Calculations on PtIn2 (Fm-3m) (+0.75% uniaxial strain along [110]) with DFT (r2SCAN) yield a mean density of states in a window of roughly ±0.2 eV centred on EF of 0.363 states/eV per atom, an avg. Fermi velocity vF of 11.89 10⁵ m/s, a total energy per atom referenced to zero strain of 0.370 meV per atom and a uniaxial stress σ (positive in tension) of 0.703 GPa.
With AM05, we obtain for hexagonal intermetallic Au3Ag3Sn2 (P-6m2) a mean density of states in a window of roughly ±0.2 eV centred on EF of 0.268 states/eV per atom.
Calculations on orthorhombic intermetallic Zn2Al (Cmmm) with hybrid DFT (HSE06) yield a mean density of states in a window of roughly ±0.2 eV centred on EF of 0.253 states/eV per atom.
With hybrid DFT (HSE06), we obtain for SrTiSb (I4/mmm) (+1% biaxial strain in the (110) plane) a mean density of states in a window of roughly ±0.2 eV centred on EF of 0.608 states/eV per atom, a total energy per atom referenced to zero strain of 1.798 meV per atom and an average in-plane stress (tensile positive) of 0.985 GPa.
With DFT (PBEsol), we obtain for AgF2 (P21/c) a mean density of states in a window of roughly ±0.2 eV centred on EF of 0.440 states/eV per atom.
With DFT (r2SCAN), we obtain for hexagonal intermetallic V3Ag4 (P6/mmm) (on the lattice of V3Pd4) a mean density of states in a window of roughly ±0.2 eV centred on EF of 0.789 states/eV per atom.
Calculations on tetragonal intermetallic Co3CuAl2 (P4mm) (-3% biaxial strain in the (001) plane) with DFT (r2SCAN) yield a mean density of states in a window of roughly ±0.2 eV centred on EF of 0.533 states/eV per atom, a DOS spin polarization near EF of -34.93 %, a largest local magnetic moment (spin contribution) of 1.713 μ_B, a total energy per atom referenced to zero strain of 5.859 meV per atom and an average in-plane stress (tensile positive) of -4.234 GPa.
Calculations on gamma-FeSi2 (+3.6% biaxial strain in the (001) plane, other dimensions held) with GW (G₀W₀@PBEsol) yield a mean density of states in a window of roughly ±0.2 eV centred on EF of 1.021 states/eV per atom and an avg. Fermi velocity vF of 3.661 10⁵ m/s.
Calculations on tetragonal intermetallic TiRh2Sn (I4/mmm) with WC yield a mean density of states in a window of roughly ±0.2 eV centred on EF of 0.574 states/eV per atom and an avg. Fermi velocity vF of 2.454 10⁵ m/s.
Calculations on tetragonal lanthanum ruthenium cobalt arsenide (LaRuCoAs2) (I-4m2) (on the lattice of SrRuCoAs2) with r2SCAN+SOC yield a mean density of states in a window of roughly ±0.2 eV centred on EF of 0.481 states/eV per atom.
With AM05, we obtain for cubic intermetallic NiSn (P213) a mean density of states in a window of roughly ±0.2 eV centred on EF of 0.428 states/eV per atom.
Calculations on hexagonal intermetallic PrAuSn (P63mc) (on the lattice of PrAuGe) with PBEsol+SOC yield a mean density of states in a window of roughly ±0.2 eV centred on EF of 2.339 states/eV per atom, a largest local magnetic moment (spin contribution) of 1.879 μ_B and a maximum absolute m_orb over all atomic sites of 1.704 μ_B.
Calculations on monoclinic Nb3S3SeTe2 (Cm) with DFT (PBEsol) yield a mean density of states in a window of roughly ±0.2 eV centred on EF of 0.842 states/eV per atom.
Calculations on 1T-TaS2 (+1.2% biaxial strain in the (0001) plane) with DFT (r2SCAN) yield a mean density of states in a window of roughly ±0.2 eV centred on EF of 0.586 states/eV per atom and an avg. Fermi velocity vF of 4.705 10⁵ m/s.
With DFT (r2SCAN), we obtain for L11 PtCu (R-3m) a mean density of states in a window of roughly ±0.2 eV centred on EF of 0.390 states/eV per atom, an avg. Fermi velocity vF of 8.021 10⁵ m/s, an intraband plasma frequency ωp (isotropic average) of 7.143 eV, a basal-plane Drude plasma energy ħω_p of 7.981 eV, a free-carrier plasma energy in the c direction of 5.070 eV and a ρ0λ averaged over transport directions of 8.351 10⁻¹⁶ Ω m².
With r2SCAN+SOC, we obtain for cubic intermetallic PtCu2 (Fm-3m) (on the lattice of PtAl2) a mean density of states in a window of roughly ±0.2 eV centred on EF of 0.411 states/eV per atom.
With DFT (r2SCAN), we obtain for rhombohedral intermetallic Ba2Zn3 (R-3m) (on the lattice of Ba2Au3) a mean density of states in a window of roughly ±0.2 eV centred on EF of 1.050 states/eV per atom, an intraband plasma frequency ωp (isotropic average) of 2.648 eV, a basal-plane Drude plasma energy ħω_p of 2.818 eV, a free-carrier plasma energy in the c direction of 2.271 eV, a ρ0λ averaged over transport directions of 23.13 10⁻¹⁶ Ω m² and a (ρλ)_ab of 19.86 10⁻¹⁶ Ω m².
Calculations on rhombohedral intermetallic AlGa (R-3m) (on the lattice of MgGa) with hybrid DFT (HSE06) yield a mean density of states in a window of roughly ±0.2 eV centred on EF of 0.334 states/eV per atom and an avg. Fermi velocity vF of 15.30 10⁵ m/s.
With rVV10, we obtain for orthorhombic titanium selenide (TiSe3) (Cmcm) (on the lattice of TiS3) a mean density of states in a window of roughly ±0.2 eV centred on EF of 0.278 states/eV per atom.
Calculations on BaPt4Cd (F-43m) with DFT (r2SCAN) yield a mean density of states in a window of roughly ±0.2 eV centred on EF of 0.703 states/eV per atom.
Calculations on Cr3Si-type Ti3Pt (+1.5% shear strain between [001] and [110]) with hybrid DFT (HSE06) yield a mean density of states in a window of roughly ±0.2 eV centred on EF of 0.879 states/eV per atom, a total energy per atom referenced to zero strain of 0.550 meV per atom and a shear stress of 0.670 GPa.
With mBEEF, we obtain for rhombohedral silver thallium selenide (AgTlSe2) (R-3m) (+1.2% biaxial strain in the (11-20) plane) a mean density of states in a window of roughly ±0.2 eV centred on EF of 0.612 states/eV per atom, an avg. Fermi velocity vF of 4.602 10⁵ m/s, a total energy per atom referenced to zero strain of 1.541 meV per atom and an average in-plane stress (tensile positive) of 0.624 GPa.
With DFT (r2SCAN), we obtain for BaYAu2 (P4/mmm) (on the lattice of BaCaAu2) (remark: doubtful) a mean density of states in a window of roughly ±0.2 eV centred on EF of 0.716 states/eV per atom and an avg. Fermi velocity vF of 5.041 10⁵ m/s.
With WC, we obtain for tetragonal intermetallic Mn3Pt2 (P4/mmm) (+2% uniaxial strain along [100]) (remark: not the ground state; doubtful) a mean density of states in a window of roughly ±0.2 eV centred on EF of 0.689 states/eV per atom, a DOS spin polarization near EF of 10.64 % and a largest local magnetic moment (spin contribution) of 3.872 μ_B.
With hybrid DFT (HSE06), we obtain for cubic manganese silicide (Mn3Si) (Pm-3m) (on the lattice of Mn3Ge) a mean density of states in a window of roughly ±0.2 eV centred on EF of 0.556 states/eV per atom, a DOS spin polarization near EF of -49.72 % and a largest local magnetic moment (spin contribution) of 4.333 μ_B. Experimentally, Mn3Si (Fm-3m) has an ordered moment of 1.72 μB (for Mn, the larger of two Mn sites' moments, at a low temperature, by neutron diffraction, on a single crystal).
With DFT (PBEsol), we obtain for AgAuIn2 (Amm2) a mean density of states in a window of roughly ±0.2 eV centred on EF of 0.292 states/eV per atom, a G_Hill of 22.47 GPa, a Hill-averaged Young's modulus of 61.65 GPa, an intraband plasma frequency ωp (isotropic average) of 7.568 eV, a ρ0λ averaged over transport directions of 10.59 10⁻¹⁶ Ω m² and a Poisson's ratio (Voigt–Reuss–Hill average) of 0.372.
With DFT (r2SCAN), we obtain for L10 CoPt (P4/mmm) (-1% uniaxial strain along [001]) a mean density of states in a window of roughly ±0.2 eV centred on EF of 0.770 states/eV per atom, an avg. Fermi velocity vF of 4.501 10⁵ m/s, a DOS spin polarization near EF of -62.56 %, a largest local magnetic moment (spin contribution) of 2.155 μ_B, a total energy per atom referenced to zero strain of 0.822 meV per atom and a uniaxial stress σ (positive in tension) of -2.188 GPa. In the lab, CoPt (P4/mmm) shows an ordered moment of 1.7 μB (for Co, on a powder).
With SCAN, we obtain for tetragonal titanium zirconium silicide (TiZr2Si2) (P4/mbm) a mean density of states in a window of roughly ±0.2 eV centred on EF of 0.951 states/eV per atom.
Calculations on tetragonal intermetallic Ta3Cr (P4/mmm) (+2% biaxial strain in the (100) plane) with hybrid DFT (HSE06) yield a mean density of states in a window of roughly ±0.2 eV centred on EF of 0.850 states/eV per atom, an avg. Fermi velocity vF of 4.719 10⁵ m/s, a total energy per atom referenced to zero strain of 13.78 meV per atom and an average in-plane stress (tensile positive) of 6.647 GPa.
With SCAN, we obtain for Sc2AuIn (P4/mmm) (at 0.5 GPa) a mean density of states in a window of roughly ±0.2 eV centred on EF of 0.609 states/eV per atom.
Calculations on Ti2TaBi (P4/mmm) with WC yield a mean density of states in a window of roughly ±0.2 eV centred on EF of 0.796 states/eV per atom and an avg. Fermi velocity vF of 3.249 10⁵ m/s.
With N12, we obtain for tetragonal intermetallic TaPd2 (I4/mmm) a mean density of states in a window of roughly ±0.2 eV centred on EF of 0.564 states/eV per atom and an avg. Fermi velocity vF of 3.732 10⁵ m/s.